Calculated properties

PET-OMAD-S (machine-learned potential) predicts that Ga₂In₂PSb₃ (P4mm) has a softest optical mode frequency at q = 0 (negative if unstable) of -62.01 cm-1.

r²SCAN predicts that Ag₂HgSe₄Sn (Pmn2₁) (-2% [001] uniaxial strain) has a unit cell dimension a of 8.525 Å, a b-axis lattice constant of 7.560 Å, a unit-cell edge length c of 6.961 Å, a D_calc of 6.299 g/cm^3, an average nearest-neighbour interatomic distance of 2.587 Å and a d_min(Hg–first shell) of 2.650 Å. As measured, Ag2HgSe4Sn (Pmn21) has a = 8.461, b = 7.34, c = 6.99 Å (diffraction, on the paper's own axes). As measured, unstrained Ag2HgSe4Sn (orthorhombic, Pmn21) has a density of 6.523 g/cm³ (calculated from X-ray data).